TaRuP [Pnma] was studied in PBEsol+DMFT, where its largest persistent d-electron local moment in the paramagnet equals 0.000 μ_B, its largest instantaneous d-shell magnetic moment equals 1.458 μ_B and its quasi-particle mass in units of the bare band mass equals 1.054.
Within r²SCAN, R-Nb2O5 [C2/m] (-1.5% biaxial strain in the (100) plane) is found to have a me* of 0.59 mₑ. As measured, unstrained Nb2O5 (phase not stated) has an electron mass of 3 m_e (density-of-states).
VO [F-43m] was studied in r²SCAN (remark: not the ground state), where its net magnetization equals 1.21 Bohr magnetons per atom.
Within PET-OMat-S (machine-learned potential), hexagonal Y₂NbCu₆ [P6/mmm] (remark: without LO-TO splitting) is found to have a highest Γ-point phonon frequency of 247 1/cm.
Within PBEsol+DMFT, Nb2Co4AlGa [P4/mmm] (P4/mmm order with 67% unlike pairs) is found to have a largest persistent d-electron local moment in the paramagnet of 0.450 μ_B, a largest instantaneous d-shell magnetic moment of 1.727 μ_B and a quasi-particle mass in units of the bare band mass of 1.714.
triclinic Zr₄N₄AtI₃ [P1̄] was studied in r2SCAN+D3(BJ), where its V/N equals 24.6 A^3/atom.
monoclinic SnGa₄S₇ [Pc] was studied in GGA-PBEsol, where its V/N equals 23.1 A^3/atom. In experiments on it, the volume is 22.91 Å³/atom (293 K, diffraction).
Within HSE, In2Ga3Al3As8 [P3m1] (-2.4% biaxial strain in the (10-10) plane, other dimensions held) is found to have a computed band-gap energy of 1.18 eV.
Within HSEsol, orthorhombic Sr₂Cu₂O₅ [Pbam] (+1.2% uniaxial strain along [100]) is found to have a V/N of 12.0 A^3/atom.
Within r²SCAN, monoclinic Rb₆GaBAs₄ [C2] is found to have a V/N of 38.0 A^3/atom.
Within GGA-PBEsol, tetragonal Co₅Al₄Pb [P4/mmm] is found to have a V/N of 12.4 A^3/atom.
Within GGA-PBEsol, trigonal In₃Cu₂Co₂Sb₃ [P3m1] is found to have a second-order elastic constant C33 of 127.1 GPa, a second-order elastic constant C44 of 48.61 GPa, a ν (Hill average) of 0.328, a polycrystalline longitudinal sound velocity of 4.103 km/s, a transverse acoustic velocity vT in polycrystalline form of 2.078 km/s and a ΘD (elastic) of 260.2 K.
Within GGA-PBEsol, trigonal CsCrSO₆ [P312] (spins up-up-down) is found to have a maximum site-projected spin moment of 0.981 μ_B and a ΔE relative to the FM-initialised state of -5.736 meV per Cr atom.
rhombohedral potassium oxide (K₂O) [R3̄m] was studied in r2SCAN+D3(BJ), where its me* equals 0.44 mₑ.
orthorhombic ZrV₅ [Cmmm] was studied in GGA-PBEsol (remark: without LO-TO splitting), where its highest Γ-point phonon frequency equals 266 1/cm.
tetragonal C₅H₁₂Te₄ [I4̄] was studied in rVV10 (remark: without LO-TO splitting), where its highest Γ-point phonon frequency equals 3028 1/cm.